Simulation summary

At the DFT (PBEsol) level, InAlP2 (No. 115) ((001) in-plane biaxial strain of +2%) shows a cell volume per atom of 23.2 Å³/atom. According to SCAN, Hf2Si3C5 (No. 160) has a hole effective mass (harmonic mean over directions) of 0.500 mₑ. At the DFT (PBEsol) level, GaNbO4 (No. 115) shows a crystal density of 6.173 g/cm³, an average nearest-neighbor distance of 1.925 Å, a lattice constant a of 3.407 Å, a lattice parameter c of 5.251 Å and a ⟨d⟩ from the Ga site to its 4 NNs of 1.945 Å. According to DFT (r2SCAN), rock-salt InSe has an average DOS within approximately ±0.2 eV of the Fermi level of 0.484 states/eV per atom and an average v_F of 8.449 10⁵ m/s. According to DFT (PBEsol), calcite LuBO3 (R-3c) (-1% biaxial strain in the (0001) plane) has a hole effective mass (harmonic mean over directions) of 1.255 mₑ, a strain energy of 2.116 meV/atom and a mean in-plane stress σ_∥ (positive = tensile) of -2.810 GPa. According to DFT (PBE), Sc4InN5 (R-3m) (-3% biaxial strain in the (0001) plane, other dimensions held) (remark: doubtful: the gap is so narrow that the bands may be inverted) has a hole effective mass (harmonic mean over directions) of 0.389 mₑ. According to DFT (PBEsol), Ca2RuSnO6 (No. 87) has a cell volume per atom of 12.0 Å³/atom. At the DFT (PBE) level, PdPtGeSi (Pm) shows a cell volume per atom of 16.0 Å³/atom. According to mBJ, MnSnO3 (No. 148) (using the MnGeO3 cell parameters) has a largest local magnetic moment (spin contribution) of 4.469 μ_B. At the PBE+D3 level, CdS (No. 186) shows a hole effective mass (harmonic mean over directions) of 0.314 mₑ. In experiments on CdS (wurtzite, P63mc), the hole mass is 0.8 m_e. At the SevenNet-0 (machine-learned potential) level, GaN (+3.6% (0001) biaxial strain, out-of-plane dimension fixed) (remark: without LO-TO splitting) shows a highest phonon wavenumber at q = 0 (without LO–TO splitting) of 606 cm⁻¹. As measured, unstrained GaN (P63mc) has a highest zone-centre phonon of 692 cm⁻¹ (300 K, inelastic x-ray scattering). At the PBE+U level, Gd4Pt15Pd (P4/mmm) shows a cell volume per atom of 17.4 Å³/atom. At the DFT (LDA) level, a free-standing 2D crystal of Sb2SSeTe (in-plane strain: +3%, biaxial) shows a strain energy of 13.41 meV/atom and a mean normal membrane stress (tension positive) of 2.540 N/m. At the DFT (PBEsol) level, MgZnO2 (No. 115) shows a cell volume per atom of 11.8 Å³/atom. According to DFT (r2SCAN), a free-standing 2D crystal of GeSe2 (in-plane strain: +3.2%, biaxial) has a calculated lowest direct bandgap of 0.733 eV. At the SevenNet-0 (machine-learned potential) level, Li2AgF3 (P-3m1) shows a formation energy per atom of -2.25 eV/atom. At the PET-OMat-S (machine-learned potential) level, YAg3Si2 (No. 191) shows a formation energy per atom of -0.07 eV/atom. According to LAK, InGaN2 (No. 156) has a calculated bandgap of 0.77 eV. Measurements on In0.5Ga0.5N (alloy, wurtzite, P63mc) find a band gap of 1.75 eV (film, 295 K, optical absorption). At the DFT (PBEsol) level, B4AlNSb4 (No. 160) shows a formation energy per atom of 0.18 eV/atom. According to PBE0@PBE, Pb2SbBr (No. 156) has a calculated bandgap of 1.15 eV. According to DFT (LDA), HgZnSSe (R3m) (+3% biaxial strain in the (0001) plane, other dimensions held) (remark: without LO-TO splitting) has a highest phonon wavenumber at q = 0 (without LO–TO splitting) of 260 cm⁻¹. At the rev-vdW-DF2 level, WMoSe6 (No. 38) shows a cell volume per atom of 24.5 Å³/atom. At the GW (G0W0 from PBE) level, CuAu-ordered GaAlN2 (+3% (110) biaxial strain, out-of-plane dimension fixed) shows a calculated bandgap of 3.44 eV. At the DFT (PBE) level, AlGaF6 (No. 148) ((0001) in-plane biaxial strain of +0.75%) shows a cell volume per atom of 12.1 Å³/atom.